PtFr$_2$F$_6$ in Fm$\bar{3}$m, lattice parameters set to Fr$_2$NiF$_6$ values; hybrid DFT (HSE06); calculated lowest direct bandgap: 5.080 eV; median optical excitation energy: 13.81 eV
C$_{10}$H$_6$Cl$_2$N$_2$S$_2$ in P$\bar{1}$, pressure: 2 GPa; rVV10; electron band mass: 0.76 m_0
CuMgP in P4/nmm; HSE12 (remark: without LO-TO splitting); maximum zone-center phonon frequency (no LO-TO splitting): 345 cm-1
Ge2TeS3 in C2, -0.5% uniaxial strain along [010]; DFT-PBEsol; median optical excitation energy: 4.482 eV; energy difference ΔE with respect to the unstrained lattice: 0.086 meV/atom; uniaxial stress (tension positive): -0.092 GPa
CoTi in Pm$\bar{3}$m, -3.6% strain along the [111] axis, no transverse cell relaxation; DFT-PBEsol; uniaxial stress (tension positive): -11.18 GPa
SnGa$_2$Ir$_2$ in P$\bar{3}$m1; DFT-PBEsol (remark: without LO-TO splitting); maximum zone-center phonon frequency (no LO-TO splitting): 234 cm-1
SnRuMn$_2$ in F$\bar{4}$3m, ↑↑↓↓ spin order; OFR2; N(E) within ~0.4 eV of E$_F$: 1.033 states/eV per atom; largest on-site spin moment: 3.206 Bohr magnetons; ΔE vs. the calculation with initially parallel spins: -33.00 meV per Mn atom
ordered Al$_{0.75}$Ga$_{0.25}$N in P3m1; DFT (LDA); calculated band gap: 3.55 eV [observed: Al0.75Ga0.25N (alloy, wurtzite, P63mc): band gap 5.25 eV (film, 300 K, deep-UV photoluminescence)]
Nb3SnS5Se3 in P3m1, at 2 GPa; r2SCAN+rVV10; N(E) within ~0.4 eV of E$_F$: 0.475 states/eV per atom
YNiIn in C2/m; DFT-PBEsol; N(E) within ~0.2 eV of E$_F$: 0.645 states/eV per atom; isotropic shear modulus μ (Hill approximation): 37.26 GPa; Young's modulus (Voigt–Reuss–Hill average): 97.44 GPa; ν$_{VRH}$: 0.307; polycrystalline longitudinal sound velocity: 4.307 km s⁻¹; S-wave velocity of the polycrystalline material: 2.271 km s⁻¹
Rh$_2$MnZr in P4/mmm; PET-OMat-S (machine-learned potential); isotropic shear modulus μ (Hill approximation): 70.45 GPa; Young's modulus (Voigt–Reuss–Hill average): 184.6 GPa; frequency of the highest optical mode at Γ in the computed cell: 219.9 cm-1; ν$_{VRH}$: 0.310; polycrystalline longitudinal sound velocity: 5.283 km s⁻¹; S-wave velocity of the polycrystalline material: 2.772 km s⁻¹
anti-Ruddlesden–Popper Ca$_4$As$_2$O in I4/mmm, (100) in-plane biaxial strain of +1.5%, no out-of-plane cell relaxation; DFT (r2SCAN); directionally averaged hole effective mass (harmonic mean): 0.365 m_0; energy difference ΔE with respect to the unstrained lattice: 4.603 meV/atom; direction-averaged in-plane stress σ$_{ip}$ (positive for tension): 2.209 GPa
Sb$_3$NbO$_7$ in C222$_1$; hybrid DFT (HSE06); calculated band gap: 1.99 eV
FeLaSi$_3$ in I4mm, -4.5% uniaxial strain parallel to [110]; SCAN; N(E) within ~0.2 eV of E$_F$: 0.434 states/eV per atom
CoRh$_8$ in I4/mmm, pressure: 2 GPa; DFT-PBEsol; N(E) within ~0.2 eV of E$_F$: 1.440 states/eV per atom; spin polarization near E$_F$: 10.90 %
Cu4Rh2NiAl7 in C2/m; DFT-PBEsol; N(E) within ~0.4 eV of E$_F$: 0.269 states/eV per atom; isotropic shear modulus μ (Hill approximation): 66.41 GPa; Young's modulus (Voigt–Reuss–Hill average): 175.0 GPa; ν$_{VRH}$: 0.318; polycrystalline longitudinal sound velocity: 6.161 km s⁻¹; S-wave velocity of the polycrystalline material: 3.183 km s⁻¹
HfAlIr2 in Fm-3m; HSE03; average volume per atom: 15.6 Å³ per atom
ScTlK$_2$Cl$_6$ in P4/mmm; rev-vdW-DF2; formation energy per atom: -1.83 eV per atom
Ag, -1.5% (111) biaxial strain; DFT (r2SCAN); mean NN distance: 2.859 angstrom; shortest center-to-vertex distance in the Ag coordination polyhedron: 2.859 angstrom
RuSmGe in P4/nmm; hybrid DFT (HSE06); net magnetization: 2.00 μB per atom
Ni$_4$CoPt in Pmmm; DFT (LDA); N(E) within ~0.2 eV of E$_F$: 1.304 states/eV per atom; spin polarization near E$_F$: -65.84 %; largest on-site spin moment: 1.766 Bohr magnetons
MnCu$_6$O$_8$ in Fm$\bar{3}$m; DFT-PBEsol; formation energy per atom: -0.74 eV per atom
IrCeGe$_3$ in I4mm; HISS; net magnetization: 0.20 μB per atom
HfFe2Ge in Fm-3m; vdW-DF; average volume per atom: 14.0 Å³ per atom
LuBaP$_2$O$_8$ in P$\bar{3}$m1, -2% (0001) biaxial strain; PET-OMAD-S (machine-learned potential); energy difference ΔE with respect to the unstrained lattice: 5.030 meV/atom; direction-averaged in-plane stress σ$_{ip}$ (positive for tension): -2.679 GPa
rutile VO2 in P42/mnm; WC; net magnetization: 0.33 μB per atom
ULi$_6$O$_6$ in R$\bar{3}$m, +1% uniaxial strain parallel to [1$\bar{1}$00]; DFT (r2SCAN); average volume per atom: 11.5 Å³ per atom [observed: unstrained ULi6O6 (R-3m): volume 11.35 Å³/atom (diffraction)]
beta-MoB; DFT (r2SCAN); a: 3.146 angstrom; cell parameter along the b axis: 8.496 angstrom; c: 3.083 angstrom; theoretical density: 8.606 g/cm^3; mean NN distance: 2.082 angstrom; shortest center-to-vertex distance in the B coordination polyhedron: 1.847 angstrom [observed: a = 3.142, b = 8.496, c = 3.072 Å (on the paper's own axes), density 8.4 g/cm³ (β)]
CuCoRuTi$_3$ in I4/mmm; TASK; N(E) within ~0.4 eV of E$_F$: 0.680 states/eV per atom; spin polarization near E$_F$: 19.62 %; largest on-site spin moment: 1.430 Bohr magnetons
NbNi in P4/mmm; r2SCAN-L; N(E) within ~0.2 eV of E$_F$: 0.968 states/eV per atom; avg. Fermi velocity v$_F$: 4.184 10⁵ m/s
α-As$_2$Te$_3$ in C2/m, sheared by +3% between the [001] and [010] axes; HSE06+D3(BJ); calculated lowest direct bandgap: 0.828 eV [observed: unstrained As2Te3 (monoclinic, C2/m): band gap 1.0 eV (0 K)]
Co$_4$Si in I4/m, magnetic ordering: ferromagnetic; MVS; N(E) within ~0.4 eV of E$_F$: 1.081 states/eV per atom; spin polarization near E$_F$: -69.36 %; largest on-site spin moment: 1.656 Bohr magnetons